{"compound": "hafnium oxide (HfO2)", "space_group": "P42/nmc, #137", "system": "(100) facet, film thickness 3.6 Å", "method": "HSE06@PBE", "electron affinity (EA) [eV]": 1.6, "measured": "HfO2 (phase not stated): electron affinity 2.5 eV"}
{"compound": "Li2Sr2CTe", "space_group": "Pmn21", "system": "(100) surface, 8.2 Å film", "method": "LDA", "ionization potential [eV]": 2.7}
{"compound": "CuMnSb", "space_group": "I-4m2", "method": "PBEsol", "DOS within ~0.4 eV of E_F [states/eV per atom]": 0.403, "maximum local spin moment [Bohr magnetons]": 3.833, "measured": "CuMnSb (cubic half-Heusler, F-43m): ordered moment 3.9 μB (for Mn)"}
{"compound": "TaVP2", "space_group": "C2, #5", "method": "LDA", "remark": "doubtful: it includes the strain energy of another functional's geometry", "formation energy [eV atom⁻¹]": -1.0}